TiBiFe2O6 (R3)
functional: SCAN
remark: doubtful: it includes the strain energy of another functional's geometry
formation enthalpy: -1.97 eV atom⁻¹

CdZn3Se4 (P-43m), on the lattice of CdZn3S4
functional: PBE
theoretical minimum direct band gap: 1.607 eV
measured: CdZn3Se4 (alloy, F-43m): band gap = 2.46 eV (film, 15 K, photoluminescence)

HfZr2TiO8 (I-4)
functional: PBEsol
formation enthalpy: -3.47 eV atom⁻¹

orthorhombic InCuO (Cmme, no. 67)
functional: PBEsol
remark: doubtful
average DOS within approximately ±0.2 eV of the Fermi level: 0.103 states/eV per atom

monoclinic Au3CuSn4 (C2/m, no. 12), under biaxial strain of +2% in the (001) plane
functional: SevenNet-0 (machine-learned potential)
ΔE vs. the undeformed cell: 2.540 meV atom⁻¹
average of the two in-plane principal stresses (tension taken as positive): 0.904 GPa

hexagonal ZrMoCS (P-6m2, no. 187), under biaxial strain of +1% in the (0001) plane
functional: PBEsol
length of lattice vector a: 3.381 Å
c-axis length: 22.71 Å
theoretical density: 6.830 g cm⁻³
mean nearest-neighbor separation: 2.329 Å
d_min(C–first shell): 2.150 Å
largest C–ligand distance in the first coordination shell: 2.313 Å

AuInSn3 (Cc), +0.5% biaxial strain in the (100) plane
functional: r2SCAN
average DOS within approximately ±0.2 eV of the Fermi level: 0.412 states/eV per atom

SnSiGe2 (I-42d), -3% biaxial strain in the (001) plane, other dimensions held
functional: PET-MAD-S 1.6 (machine-learned potential)
minimum optical phonon frequency ω_min at the Γ point (imaginary modes negative): 65.52 cm-1